Simulation summary

1. intermetallic Fe3Rh2 (P4/mmm): MACE-MPA-0 (machine-learned potential) minimum optical phonon frequency ω_min at the Γ point (imaginary modes negative) 71.69 1/cm
2. β-Ga2Se3, +2% uniaxial strain along [001]: r²SCAN average volume per atom 25 Å³/atom [experiment: unstrained Ga2Se3 (Cc): volume 24.56 Å³/atom (diffraction)]
3. gold niobium telluride (Au3NbTe4) (P-42m): PBEsol average volume per atom 27 Å³/atom
4. Li4SrAs2 (R-3m): WC me* 0.38 m_e
5. Pd2In3 (P-3m1), +2.4% biaxial strain in the (0001) plane, other dimensions held: PBEsol (remark: doubtful) E_strained − E_unstrained 15.40 meV per atom
6. MnIr3Al2 (P-3m1), spins up-up-down-down: PBEsol (remark: doubtful) energy difference ΔE with respect to the FM-initialised solution 48.57 meV per Mn atom
7. SiH4 (C2/c), at 8 GPa: rev-vdW-DF2 median optical transition energy 7.806 eV
8. Be2 Hg1 S1 Se2 (Cmc21): r²SCAN Voigt–Reuss–Hill shear modulus 38.66 GPa, VRH-averaged elastic modulus E 98.54 GPa, Poisson's ratio νH in the Hill approximation 0.275, longitudinal wave speed cL in a polycrystal 4.634 km s⁻¹, isotropic aggregate VS 2.583 km s⁻¹